1. Zn8Ag5 (I-43m), under uniaxial strain of +3% in the [111] direction: PBE (remark: doubtful) electronic density of states near the Fermi level (within about 0.4 eV) 0.184 states/eV per atom
2. Al3PAs2 (I-4m2), on the lattice of Ga3PAs2: PBEsol calculated VBM–CBM gap 1.34 eV
3. AlIn3O6 (R3): PBE (remark: doubtful) directionally averaged hole effective mass (harmonic mean) 2.423 m0
4. NiMg3Si4O12 (C2): r²SCAN calculated lowest unoccupied minus highest occupied band energy on the Brillouin-zone sampling grid (can exceed the band gap, 0 if smaller than 0.1 eV) 3.29 eV
5. Pb11Bi (Pmm2), +0.8% uniaxial strain along [001]: PBEsol (remark: doubtful: the k-mesh, or the interpolation on it, may be too coarse) cell length a 3.466 angstrom, lattice parameter b 17.08 angstrom, unit-cell parameter c 6.061 angstrom, mean NN distance 3.460 angstrom, shortest Bi–neighbor distance in the first coordination shell 3.466 angstrom, maximum first-shell bond length around bismuth 3.576 angstrom
6. Mo2BiCsO8 (P-3m1): PBEsol (remark: doubtful) directionally averaged hole effective mass (harmonic mean) 1.894 m0
7. Ta3WSSe7 (P3m1): rev-vdW-DF2 formation energy from the elements -0.78 eV per atom
8. orthorhombic tridymite (SiO2) (C2221): PBE average electron effective mass 0.55 m0; vs experiment: SiO2 (amorphous): electron mass 0.5 m_e (film, tunnelling effective mass, thermally grown thin oxide, Fowler-Nordheim tunnelling)
9. cubic perovskite TiBaO3, under biaxial strain of -1.2% in the (111) plane: PET-OMat-S (machine-learned potential) cell volume per atom 12.9 A^3/atom; vs experiment: unstrained TiBaO3 (Pm-3m): volume 12.87 Å³/atom (diffraction)
10. SnRh (P213), under uniaxial strain of -0.5% in the [110] direction: r²SCAN elastic strain energy 0.249 meV/atom, σ_uniaxial (tensile > 0) -0.846 GPa
11. NbMnO4 (P2/c): r²SCAN (remark: not the ground state; doubtful) largest on-site spin moment 3.239 μ_B
12. BiSbSeTe2, sheet, -1.5% uniaxial strain along a shortest lattice vector: r²SCAN E_vac − E_VBM 5.17 eV
13. CaSeO4 (F-43m): SevenNet-l3i5 (machine-learned potential) lowest zone-center optical phonon frequency (negative if imaginary) -243.1 cm-1
14. Cu2O (Pn-3m), -1.5% uniaxial strain along [111]: PET-MAD-S 1.6 (machine-learned potential) lowest zone-center optical phonon frequency (negative if imaginary) 60.37 cm-1
15. TaLaBa2O6 (C2/m), under biaxial strain of -1% in the (001) plane: RPBE (remark: doubtful) directionally averaged hole effective mass (harmonic mean) 1.532 m0
16. ordered Sc0.75Ga0.25N (Cmmm): GW (G0W0 from PBE) calculated Eg (direct) 1.306 eV